compound & space group & system & method & atomic volume [Å3/atom] & expt. \\
\hline
PbSiC2 & P-4m2 & - & PET-OMAD-S (machine-learned potential) & 14 & - \\
NiFeAs$_8$ & C2/c & - & PBE & 19 & - \\
CuCo & R$\bar{3}$m & under uniaxial strain of -0.75% in the [11$\bar{2}$0] direction & MACE-MPA-0 (machine-learned potential) & 11 & - \\
trinickel boride & Pnma & under uniaxial strain of +2.4% in the [010] direction & r2SCAN & 9 & unstrained Ni3B (Pnma): volume = 9.48 Å³/atom (293 K, diffraction) \\
ordered In$_{0.5}$Ga$_{0.5}$Te & I222 & (010)-plane biaxial strain: -1% & PBE & 31 & - \\
RhZrSr$_3$O$_7$ & I4mm & - & SevenNet-0 (machine-learned potential) & 15 & - \\
PtVS$_4$ & P2/m & - & PBE+D3(BJ) & 17 & - \\
tetragonal BaTiO3 & P4mm & - & PBE+U & 13 & volume = 12.81 Å³/atom (298 K, diffraction) \\
Pb4SSe3 & Imma & - & PBEsol & 27 & - \\
Hf2CN & Pmmn & -2.4% biaxial strain in the (100) plane & PBE & 12 & - \\
ordered Ti$_{0.5}$Zr$_{0.5}$N & P$\bar{6}$m2 & - & LAK & 11 & - \\
cubic cadmium sulfide & F$\bar{4}$3m & under uniaxial strain of +1.5% in the [111] direction & PET-OMat-S (machine-learned potential) & 26 & unstrained CdS (F-43m): volume = 24.81 Å³/atom (diffraction) \\
AlNaSiO$_4$ & P6$_3$ & - & r2SCAN & 14 & AlNaSiO4 (P32): volume = 13.44 Å³/atom (300 K, diffraction) \\
Cu$_2$AgCo & P4/mmm & - & PBE & 13 & - \\
WRuIr2O8 & Pmmm & -4.5% biaxial strain in the (001) plane & SevenNet-l3i5 (machine-learned potential) & 11 & - \\
SnAl$_2$BaO$_6$ & P4/mmm & - & MACE-MPA-0 (machine-learned potential) & 11 & - \\
ordered Hf$_{0.75}$Ti$_{0.25}$O$_2$ & P$\bar{4}$3m & - & PET-OMat-S+D3(BJ) (machine-learned potential) & 11 & - \\
1T-hafnium disulfide & - & - & LDA & 21 & - \\
SnSiGe2 & P3m1 & -0.8% biaxial strain in the (0001) plane & PBE & 26 & - \\
rock salt tantalum carbide & - & - & MS2 & 11 & volume = 11.04 Å³/atom (diffraction) \\
ScYN$_2$ & P4/mmm & - & PBEsol & 13 & - \\
SnCdO$_2$ & P2$_1$/m & P = 3 GPa & vdW-DF-cx & 16 & - \\
W4MoCAs4 & P3m1 & -2.25% biaxial strain in the (11-20) plane & PET-MAD-S 1.6 (machine-learned potential) & 14 & - \\
NbWSi$_4$ & Cmmm & - & PBE & 14 & - \\